First-principles data

At the HSE level, tetragonal rubidium gold hydride (Rb2AuH5) in I4mm (+3.6% biaxial strain parallel to (001), zero out-of-plane strain) (remark: without LO-TO splitting) shows a highest phonon wavenumber at q = 0 (without LO–TO splitting) of 2081 cm^-1.

According to GGA-PBEsol, monoclinic magnesium cadmium mercury sulfide (MgCd2HgS4) in Pm (uniaxial [001] strain of +1.2%) (remark: without LO-TO splitting) has a highest phonon wavenumber at q = 0 (without LO–TO splitting) of 331 cm^-1.

According to r²SCAN, hexagonal HfBC in P6_3/mmc has a (ρλ)_c of 6.344 10⁻¹⁶ Ω m².

At the PET-OMat-S (machine-learned potential) level, SnGeSi4 in Imm2 shows a min. optical phonon freq. at Γ (imag. as negative) of 76.99 cm^-1, an orientation-averaged phonon thermal conductivity at 300 K of 43.13 W m⁻¹ K⁻¹ and an average κ_L at 300 K (isotopically pure) of 48.26 W m⁻¹ K⁻¹.

At the r²SCAN level, BaTiAs2 in P63/mmc shows an enthalpy of formation of -1.1 eV per atom.

At the SevenNet-l3i5 (machine-learned potential) level, Ca2PtO4 in Cmmm shows a mean atomic volume of 15 Å3/atom.

At the HSE level, trigonal potassium bismuth fluoride (KBiF6) in P312 shows an enthalpy of formation of -2.3 eV per atom.

According to evGW0@r2SCAN, tetragonal Sr2CuInO3Se in P4/nmm has a calculated band gap E_g of 1.5 eV. In the lab, Sr2CuInO3Se (P4/nmm) shows a band gap of 1.88 eV (powder, diffuse reflectance).

At the HSE level, orthorhombic Ca6HfSe5S3 in Fmm2 (remark: doubtful: it includes the strain energy of another functional's geometry) shows a mixing enthalpy with respect to Fm-3m Ca6HfS8 and Fm-3m Ca6HfSe8 of 9.430 meV atom⁻¹.

At the GGA-PBEsol level, monoclinic Sc2SnSeS3 in Cm shows a bulk modulus B_0 of 52 GPa.

According to r2SCAN+D3(BJ), rhombohedral Bi2Se3 in R-3m has a calculated band gap E_g of 0.6 eV. In the lab, Bi2Se3 (R-3m) shows a band gap of 0.27 eV (tetradymite, 298 K).

According to HSE, orthorhombic intermetallic LaZn in Imma has a calculated band gap E_g of 0.0 eV. In experiments on LaZn (B2, Pm-3m), the band gap is 0 eV (a metal, no gap).